At the DFT-r2SCAN level, rock-salt CrN (Fm-3m) shows an E_f of -0.9 eV per atom. Measurements on it find a formation enthalpy of -123.1 kJ/mol, or -0.6379 eV/atom (298 K).
According to DFT-r2SCAN, orthorhombic SrNb2O4 (Pbcm, No. 57) has an E_f of -2.9 eV per atom.
According to r²SCAN+rVV10, tetragonal MnSn4 (I4/mmm, No. 139) has a ρ_calc of 7.03 g cm⁻³, an energy above the convex hull of competing phases of 42 meV/atom, an E_coh of 3.45 eV per atom and a N(E_F) of 0.38 per eV per atom.
At the r²SCAN+U+rVV10 level, Gd3CuO6 (P-1) shows a calculated smallest direct gap of 1.22 eV.
At the DFT-r2SCAN level, the tetragonal MnAl3(314) surface (P4_2/mnm, No. 136) shows a surface formation energy of 1.6 J m-2.
According to DFT-r2SCAN, the orthorhombic KWSbO6(013) surface (Ima2, No. 46) (remark: perhaps lowered by a distortion) has a surface formation energy of 1.0 J m-2.
According to r²SCAN+rVV10, orthorhombic InSnAs (Imm2, No. 44) has a calculated bandgap of 0.0 eV.
At the DFT-r2SCAN level, orthorhombic PrVO3 (Pnma, No. 62) shows an E(trial's own order) − E(lowest order found, collinear or not) of 0.0 meV per magnetic atom, a non-collinear energy gain ΔE at fixed cell and atomic positions of 0.0 meV per magnetic atom, an E(lowest collinear) − E(noncollinear) of 0.0 meV per magnetic atom and an E(lowest coplanar or collinear) − E(noncoplanar) of 0.0 meV per magnetic atom.
According to DFT-r2SCAN, the tetragonal Ta2Be(301) surface (I4/mcm, No. 140) has a work function Φ of 4.0 eV.
At the G0W0 with the Bethe-Salpeter equation (from r²SCAN) level, tetragonal Y2ZrMoO8 (I-4, No. 82) shows a calculated G0W0+BSE optical gap of 3.64 eV, a G0W0-BSE energy of the first direct exciton of 3.64 eV and a calculated electron–hole binding energy counted in the optical gap E_opt of 0.78 eV.
According to DFT-r2SCAN, HfSe (P-6m2) has an average volume per atom of 19 Å^3/atom.
At the DFT-r2SCAN level, trigonal GdZnGaGe2 (P3m1, No. 156) shows an E_f of -0.5 eV per atom.
According to DFT-r2SCAN, the cubic DyThNi4(331) surface (F-43m, No. 216) (spin-paired calculation) has a surface formation energy of 1.4 J m-2.
According to DFT-r2SCAN, the cubic LiCa4B3N6(321) surface (Im-3m, No. 229) (remark: may be polar) has a surface formation energy of 1.4 J m-2.
According to DFT-r2SCAN, orthorhombic Ti2VC3 (Immm, No. 71) has a total magnetic moment per atom of 0.0 μ_B/atom.
According to r²SCAN+U, the (010) surface of AgMnF6 (P-1) has a surface formation energy of 0.2 J m-2.
According to r²SCAN+rVV10, NaZn2GaSe4 (I-42m) has a total magnetic moment per atom of 0.0 μ_B/atom.
According to PBEsol+DMFT at 600 K, Bi2Fe4O9 (Pbam) has a spectral weight on magnetic ions normalised to the total at the poorer edge of the DMFT energy gap, assigned 0 if there is no gap or a broad band sets it of 6 %.
At the DFT-HSE06 level, K3Mg2Cl7 (I4/mmm) shows a calculated smallest direct gap of 6.47 eV.
At the G0W0 with the Bethe-Salpeter equation (from r²SCAN) level, orthorhombic HfTiO4 (P2_12_12, No. 18) shows a calculated G0W0+BSE optical gap of 3.91 eV, a G0W0-BSE energy of the first direct exciton of 3.91 eV and a calculated electron–hole binding energy counted in the optical gap E_opt of 0.62 eV. In the lab, HfTiO4 (orthorhombic, Pbcn) shows an optical gap of 3.42 eV (nanostructure, nanocrystalline sputtered film, allowed indirect transition, optical transmission).
At the AMSET (on r²SCAN's bands) level, orthorhombic Sb2Se2S (Pnma, No. 62) (light: sun, lifetime: 1, gap: HSE06, bands: semilocal) shows an electron mobility μ_n in the solar cell of 45.2 cm²/(V s) and a μ_p in the cell of 7.9 cm²/(V s).
According to DFT-r2SCAN, orthorhombic Ti3Nb13 (Amm2, No. 38) has a shear modulus of 24 GPa and a modulus of elasticity of 67 GPa.
According to DFT-r2SCAN, Ag2CdSiSe3S (P1) has a total magnetic moment per atom of 0.0 μ_B/atom.
According to DFT-r2SCAN, TaBO4 (I41/amd) has an average volume per atom of 9 Å^3/atom. Experiment gives it a volume of 8.82 Å³/atom (diffraction).
According to DFT-r2SCAN, the tetragonal CdIn2GeN4(110) surface (I-42m, No. 121) has a surface formation energy of 1.6 J m-2.
At the DFT-r2SCAN level, orthorhombic Sm3IrGe2 (Pnma, No. 62) (remark: 4f moments left out) shows a total magnetic moment per atom of 0.0 μ_B/atom.
According to DFT-r2SCAN, FeTiTe (F-43m) has an average volume per atom of 17 Å^3/atom.
According to r²SCAN+rVV10, TlInSe2 (R-3m) has an incompressibility of 49 GPa.
At the r²SCAN+rVV10 level, orthorhombic SiSe (Pnma, No. 62) shows a shear modulus of 18 GPa and a modulus of elasticity of 42 GPa.
At the DFT-r2SCAN level, the rhombohedral Mg2AlCr3S8(01-15) surface (R-3m, No. 166) (remark: may be polar) shows a surface formation energy of 0.9 J m-2.
According to DFT-HSE06, trigonal Tl2SnSb2Se6 (P-3, No. 147) has a calculated smallest direct gap of 1.33 eV.
According to r²SCAN+U, LiNi3O4 (C2/m) has an average volume per atom of 9 Å^3/atom.